First-principles data

Within DFT-r2SCAN, tetragonal K2HfMoS6 (P4/mmm, No. 123) (at 6 GPa) (remark: doubtful) is found to have a D(E) averaged from about 0.2 eV below to about 0.2 eV above E_F of 0.378 states/eV per atom.
trigonal Mg2ZnO3 (P-3m1, No. 164) was studied in DFT-PBE, where its volume per atom equals 9.8 Å³ per atom.
Within rev-vdW-DF2, hexagonal ZrTaNb2N4 (P-6m2, No. 187) (+3% axial strain in the [0001] direction) is found to have a D(E) averaged from about 0.2 eV below to about 0.2 eV above E_F of 0.230 states/eV per atom, an E_strained − E_unstrained of 16.70 meV atom⁻¹ and a uniaxial stress (+ tensile, − compressive) of 15.93 GPa.
orthorhombic In3GaP2As2 (Amm2, No. 38) (at 1 GPa) was studied in DFT-PBEsol, where its distance from phosphorus to the furthest atom in its first coordination sphere equals 2.541 angstrom and its volumetric strain equals -1.492 %.
SnSi2 (P-3m1) was studied in GFN1-xTB (tight binding), where its volume per atom equals 24.9 Å³ per atom.
Within DFT-r2SCAN, trigonal InAlN2 (P3m1, No. 156) is found to have a compression modulus of 169 GPa.
Mg4SnSiO8 (F-43m) was studied in SCAN, where its calculated band-gap energy equals 3.93 eV.
trigonal In2SeS (P3m1, No. 156) (P3m1-ordered, unlike-pair fraction 33%) was studied in MACE-MPA-0+D3(BJ) (machine-learned potential), where its energy relative to the P-6m2 ordering with 33% unlike pairs equals 2.710 meV atom⁻¹.
Within DFT-PBEsol, a two-dimensional (2D) nanosheet of TiTaS2Te2 (in the HfTaS2Te2 lattice) is found to have a D(E) averaged from about 0.2 eV below to about 0.2 eV above E_F of 0.612 states/eV per atom.
Within DFT-PBE, cubic ZrCu2Ag (Fm-3m, No. 225) is found to have an elastic tensor component C44 of 63.71 GPa, an isotropic Poisson ratio (VRH) of 0.367, a longitudinal sound velocity v_l (polycrystalline) of 4.473 km/s, a polycrystalline transverse sound velocity of 2.051 km/s and an elastic Debye temperature θ_D of 273.8 K.
rhombohedral PbLa2TiO6 (R-3, No. 148) was studied in DFT-PBEsol, where its formation energy per atom equals -2.90 eV atom⁻¹.
Within DFT-PBEsol, chalcopyrite InGaP2 is found to have a calculated band-gap energy of 1.11 eV. Experimentally, Ga0.5In0.5P (alloy, F-43m) has a band gap of 1.85 eV (direct).
Within DFT-PBEsol, orthorhombic zinc metasilicate (ZnSiO3) (Imm2, No. 44) ((100) in-plane biaxial strain of +1.2%) is found to have a CBM effective mass of 0.32 m₀.
monoclinic Ni2GeSi (P2_1, No. 4) ((001) in-plane biaxial strain of +1%) was studied in DFT-r2SCAN, where its volume per atom equals 12.0 Å³ per atom.
delta-titanium(III) nitride ((001) plane strained biaxially by +3%, remaining dimensions unchanged) was studied in optB86b-vdW, where its D(E) averaged from about 0.2 eV below to about 0.2 eV above E_F equals 0.460 states/eV per atom, its average Fermi velocity equals 6.564 10⁵ m/s, its E_strained − E_unstrained equals 34.60 meV atom⁻¹ and its mean in-plane stress (negative in compression) equals 18.45 GPa.
Within DFT-PBE, monoclinic La3Mn2Sn7 (P2/m, No. 10) is found to have a formation energy per atom of -0.45 eV atom⁻¹.
Sn2S3Se (Imm2) (-1.2% uniaxial strain along [100]) was studied in DFT-r2SCAN, where its volume per atom equals 24.4 Å³ per atom.
KLaF4 (P-6m2) was studied in DFT-PBEsol, where its volume per atom equals 13.6 Å³ per atom.
Within DFT (LDA), rhombohedral NbBGe2 (R3m, No. 160) is found to have a D(E) averaged from about 0.2 eV below to about 0.2 eV above E_F of 0.339 states/eV per atom and an average Fermi velocity of 6.428 10⁵ m/s.
Within DFT-PBEsol, tetragonal HfV3N4 (P4/mmm, No. 123) (in the HfTi3N4 lattice) is found to have a D(E) averaged from about 0.2 eV below to about 0.2 eV above E_F of 0.867 states/eV per atom, an electron spin polarization in an energy window around E_F of 18.85 % and a maximum spin magnetic moment on a single atom of 0.647 μB.
Within DFT-PBE, tetragonal CaMgF4 (P4/mmm, No. 123) (remark: without LO-TO splitting) is found to have a top zone-centre optical mode of 426 cm^-1.
Within DFT-PBE, orthorhombic HfZrNb2O8 (C222, No. 21) is found to have a formation energy per atom of -2.96 eV atom⁻¹.
orthorhombic ditantalum pentoxide (Ta2O5) (Pmm2, No. 25) ((001) in-plane biaxial strain of +2%) was studied in DFT-PBE, where its calculated min. direct gap equals 2.494 eV. In experiments on unstrained Ta2O5 (Amm2), the band gap is 4.0 eV (powder, diffuse reflectance).
HgZnSSe (P3m1) (-0.5% biaxial strain in the (11-20) plane) was studied in DFT-PBEsol, where its volume per atom equals 23.7 Å³ per atom.